Simulation summary

tetragonal VMnAl₂ (space group P4/mmm), -3% biaxial strain in the (001) plane by HISS → theoretical band gap 0.00 eV
monoclinic Ta₂NiAs (space group P2₁/m) by PBEsol → volume 15.0 Å³/atom
monoclinic V₅Pd₇ (space group C2/m) by BEEF-vdW → density of states within about 0.4 eV of the Fermi level 1.018 states/eV per atom
In4NP2Sb (space group P3m1), P3m1 order with 20% unlike pairs by MS-PBEl → density of states within about 0.4 eV of the Fermi level 0.127 states/eV per atom
orthorhombic Mn₃P (space group Cmcm), -2.4% uniaxial strain along [010] by MACE-MPA-0 (machine-learned potential) → volume 11.5 Å³/atom [measured: unstrained Mn3P (I-4): volume 12.13 Å³/atom (diffraction)]
monoclinic VTa₅C₆ (space group C2/m) by PBEsol → formation energy -0.62 eV/atom
monoclinic C₆Br₆ (space group P2₁/c), on the lattice of C6I6 by HSE06+D3 (remark: doubtful) → hole mass (harmonic mean over directions) 3.476 m_e
tetragonal Mo₃Ir₂ (space group P4/mmm) by PBEsol → density of states within about 0.2 eV of the Fermi level 0.541 states/eV per atom
tarbuttite (HZn₂PO₅) by SevenNet-0 (machine-learned potential) → formation energy -1.78 eV/atom
delafossite PdCoO₂ (space group R3̄m), +1.5% shear strain between [1-100] and [0001] by HSE06 → theoretical band gap 0.00 eV [measured: unstrained PdCoO2 (R-3m): band gap 0 eV (a metal, no gap)]
HfWAg (space group P4/nmm), on the lattice of HfTaAg by LDA → density of states within about 0.2 eV of the Fermi level 0.482 states/eV per atom
Ti5N4 (space group I4/m) by r2SCAN → formation energy -1.84 eV/atom